Simulation summary

r²SCAN+rVV10 gives Bi8B27O36F9 (P1) (no spin) a volume of 13.3 Å³ per atom. r2SCAN gives CaPbF6 (Fm-3m) a magnetic moment of 0.00 μB per atom. r²SCAN+U predicts that AuVF7 (C2/m) has a formation energy of -2.15 eV per atom. PBEsol+DMFT at 600 K with a fixed double counting, paramagnetic predicts that Pt2CoGa (I4/mmm) (double counting: fixed, kelvin: 600) has a paramagnet's gap by DMFT of 0.0 eV, a paramagnet's largest lasting local moment along one axis by DMFT of 1.7 μB and a largest instantaneous local moment along one axis by DMFT of 1.91 μB. r²SCAN+U predicts that LiMn(CO3)2 (P2/c) has a magnetic moment of 0.00 μB per atom. r2SCAN predicts that BaAl2GeSi (I4mm) has a formation energy of -0.42 eV per atom. G0W0 from r²SCAN predicts that K3SbS4 (Cmc21) has a calculated excess of the least direct gap over the band gap by G0W0, before the exciton of 0.00 eV. r²SCAN+rVV10 gives PbMgGe2O6 (C2/m) a formation energy of -1.97 eV per atom. Experiment gives WS2 (phase not stated) a band gap of 1.4 eV (bulk). r²SCAN with spin-orbit coupling predicts that WS2 (R-3m) has a band gap with spin-orbit coupling in r2SCAN of 1.30 eV. the RPA on formation and cohesion (on PBEsol's orbitals) gives Li2CdSn (Fm-3m) (remark: from white Sn) a formation energy by the RPA of -0.33 eV per atom. PBE predicts that Sc4NiSi5 (Pmmn) has a volume of 16.9 Å³ per atom. When As2Se3 (C2/m) is measured, the volume is 23.13 Å³/atom (diffraction). r²SCAN+D4 gives As2Se3 (C2/m) a volume of 24.4 Å³ per atom. r2SCAN predicts that AlB2AsO6 (C2) has a bulk modulus of 36 GPa. PBE gives Ti2NiAs (Pmn2_1) a bulk modulus of 147 GPa. HSE06 predicts that PdICl (Pc) has a calculated band gap of 1.42 eV. r2SCAN predicts that Np2Zr3Si4 (P6_3/mcm) has a density of 8.25 g/cm³, an energy above competing phases of 146 meV/atom, a cohesive energy of 5.62 eV/atom and a states at Fermi level of 0.53 per eV per atom. r2SCAN predicts that Ti3SnB4 (P-6m2) has a formation energy of -0.92 eV per atom. r2SCAN gives Cs2YInH6 (Fm-3m) a magnetic moment of 0.00 μB per atom. r²SCAN+rVV10 gives Ba2Ca2Sb2O (I4/mmm) a shear modulus of 30 GPa and a Young's modulus of 73 GPa. r²SCAN+rVV10 gives CsCuThTe3 (Cmcm) a volume of 35.9 Å³ per atom. HSE06 gives AcCoO3 (Imma) a magnetic moment of 0.00 μB per atom. In experiments on CsH (Fm-3m), the volume is 32.40 Å³/atom (diffraction). r2SCAN gives CsCl-type CsH (Pm-3m) a volume of 27.7 Å³ per atom. In the lab, Ba2YCu3O6 (P4/mmm) shows a density of 6.19 g/cm³ (tetragonal oxygen-defect perovskite, single crystal, X-ray density from cell, single-crystal X-ray diffraction). r2SCAN predicts that tetragonal Ba2YCu3O6 has a density of 6.13 g/cm³, an energy above competing phases of -14 meV/atom and a cohesive energy of 5.21 eV/atom. PBEsol+U+V (U and V by linear response) gives Cs2AgAuCl6 (P-1) (element: Au) a largest moment of an atom by PBEsol+U+V of 0.00 μB.